compound	symmetry	case	method	remark	result	experiment
Sn7C	Cm	-	DFT-r2SCAN	-	average nearest-neighbor distance at the 4-coordinate C site 2.356 angstrom	-
SnGeO4	I41md	-	DFT-PBE	-	hole conductivity effective mass (directional harmonic mean) 1.436 m₀	-
LiAgCl2	P4/mmm	-	optB88-vdW	doubtful	hole conductivity effective mass (directional harmonic mean) 0.981 m₀	-
alpha-GaN	-	-	GFN1-xTB (tight binding)	-	polycrystalline shear modulus in the Voigt-Reuss-Hill approximation 52.91 GPa; aggregate Young's modulus Y (VRH) 134.4 GPa; stiffness matrix element C11 175.6 GPa; stiffness matrix element C12 64.40 GPa; stiffness matrix element C13 49.35 GPa; stiffness matrix element C33 201.1 GPa	shear modulus 118 GPa, Young's modulus 294 GPa, C11 374 GPa (wurtzite), C12 145 GPa (wurtzite, single crystal, bulk), C13 106 GPa (wurtzite, single crystal, bulk), C33 398 GPa (wurtzite)
BiTe	P-3m1	+1.6% biaxial strain in the (0001) plane	PBE+D3(BJ)	-	lattice strain perpendicular to the (0001) planes -1.809 %	-
Ge2HfTiO6	I4mm	-	DFT-PBEsol	without LO-TO splitting	top zone-centre optical mode 846 cm^-1	-
GeCSi10	Cm	+3.38% shear deformation between [010] and [001]	DFT-r2SCAN	doubtful: the gap is so narrow that the bands may be crossed or inverted	calculated energy gap 0.12 eV	-
Na3PtO2	P42/mnm	-	DFT-PBE	-	formation energy -0.97 eV atom⁻¹	-
Suzuki phase Li6MgF8	-	biaxial ε_∥ = -2%, (110) plane	PBEsol+D3	-	electron effective mass 0.73 m₀	-
ScInO3	R32	+2% biaxial strain in the (0001) plane	PBE0	-	calculated direct band gap 5.092 eV	-
W3MoO12	Amm2	-	DFT-PBE	-	calculated energy gap 0.35 eV	-
24R-SiC	-	biaxial ε_∥ = -1%, (0001) plane	DFT-PBEsol	-	cell length a 3.050 angstrom; c lattice constant 60.58 angstrom; density 3.274 g/cm^3; avg. NN distance r_NN 1.873 angstrom; distance from silicon to the closest atom in its first coordination shell 1.872 angstrom; longest Si–neighbour distance in the first coordination sphere 1.891 angstrom	unstrained SiC (27R, R3m): a = 3.08, c = 68 Å; unstrained SiC (4-layer polytype, P63mc): density 3.2 g/cm³ (ceramic, sintered, mixed 4H/6H, powder with 1.69 wt% O)
CdI2-type FeCl2	-	biaxial ε_∥ = -3%, (0001) plane	DFT (LDA)	-	D(E) averaged from about 0.2 eV below to about 0.2 eV above E_F 0.705 states/eV per atom; mean Fermi speed 1.695 10⁵ m/s; spin polarisation near the Fermi level -100 %; max. atomic spin moment m_s 3.418 Bohr magnetons	unstrained FeCl2 (hexagonal, R-3m): ordered moment 4.4 μB (for Fe, neutron diffraction)
Sr6N2BiAs	Fm-3m	-	DFT-PBE	-	density 4.968 g/cm^3; avg. NN distance r_NN 2.811 angstrom; cell length a 10.38 angstrom; average nearest-neighbor distance at the 12-coordinate As site 3.672 angstrom	-
cotunnite-type CaH2	-	biaxial ε_∥ = -2.4%, (010) plane	DFT-r2SCAN	doubtful: the result may have an error that comes from the set-up or the analysis	electron effective mass 0.72 m₀	-
Sn2VSe6	-	freestanding sheet	PW91	-	D(E) averaged from about 0.2 eV below to about 0.2 eV above E_F 0.488 states/eV per atom; spin polarisation near the Fermi level 51.84 %; max. atomic spin moment m_s 1.061 Bohr magnetons	-
Ga2AlP2As	P3m1	in the unit cell of In2AlP2As	GW (G₀W₀@PBE)	-	calculated direct band gap 0.533 eV	-
MgHgZn2O4	Ima2	-	DFT-PBEsol	-	cell volume per atom 13.7 Å3/atom	-
Na3AsS4	I-43m	-	DFT-PBEsol	-	polycrystalline longitudinal sound velocity 3.745 km s⁻¹; transverse sound velocity v_t of the polycrystalline aggregate 1.715 km s⁻¹; elastic Debye temperature θ_D 207.5 K	-
Al4PAs3	Pmm2	in the unit cell of Ga4PAs3	PET-MAD-S 1.6 (machine-learned potential)	-	polycrystalline shear modulus in the Voigt-Reuss-Hill approximation 41.86 GPa; aggregate Young's modulus Y (VRH) 105.3 GPa; ν_H 0.257; polycrystalline longitudinal sound velocity 6.133 km s⁻¹; transverse sound velocity v_t of the polycrystalline aggregate 3.505 km s⁻¹; elastic Debye temperature θ_D 412.9 K	-
MgZnO2	C2	-	DFT-PBE	-	calculated energy gap 1.94 eV	MgZnO2 (alloy, P63mc): band gap 4.5 eV (film)
Cs	Im-3m	-	DFT (LDA)	-	D(E) averaged from about 0.2 eV below to about 0.2 eV above E_F 1.287 states/eV per atom; mean Fermi speed 5.494 10⁵ m/s	-
HgZnSeTe	R3m	biaxial ε_∥ = -1%, (10-10) plane	DFT-PBEsol	-	c lattice constant 21.12 angstrom; density 6.983 g/cm^3; avg. NN distance r_NN 2.582 angstrom; distance from selenium to the closest atom in its first coordination shell 2.547 angstrom; longest Se–neighbour distance in the first coordination sphere 2.619 angstrom; lattice strain perpendicular to the (10-10) planes 1.115 %	-
M'-YTaO4	P2/c	-	HSE06@PBE	-	calculated energy gap 5.93 eV	band gap 5.1 eV (powder, absorption edge and luminescence excitation)